Calculated properties

ordered Cd0.5Hg0.5S0.5Se0.5 (P3m1, no. 156), under uniaxial strain of +0.8% in the [0001] direction by PBEsol+D3 -> calculated smallest direct gap 0.178 eV
TlMgLaMoO6 (F-43m) by GGA-PBE -> ΔH_f -2.29 eV per atom
VPbO2S (P4/mmm, no. 123), at p = 9 GPa by GGA-PBE -> volume per atom 14.0 A^3/atom
TaSi2 (tantalum disilicide) (Cmcm, no. 63) by GGA-PBEsol -> volume per atom 14.8 A^3/atom; vs experimental value: TaSi2 (P6422): volume = 14.47 Å³/atom (diffraction)
GaBaGeH (P3m1, no. 156), under biaxial strain of +3% in the (11-20) plane by PBE+D3 -> wavenumber of the lowest-lying optical phonon at the Brillouin zone centre (negative if imaginary) 84.32 cm⁻¹
ordered Sn0.75Ge0.25O2 (Cmmm, no. 65), under uniaxial strain of +1% in the [010] direction by rigid-ion Morse (force field) -> volume per atom 11.4 A^3/atom
ordered W0.5Mo0.5S1.5Se0.5 (P3m1, no. 156), under biaxial strain of -1.5% in the (0001) plane by MACE-MPA-0+D3(BJ) (machine-learned potential) -> volume per atom 18.0 A^3/atom
Co3NiAl4 (Im-3m) by GGA-PBE -> D(E) averaged from about 0.2 eV below to about 0.2 eV above E_F 0.541 states/eV per atom, spin polarisation in the vicinity of the Fermi level 33.39 %, max. atomic spin moment m_s 0.320 Bohr magnetons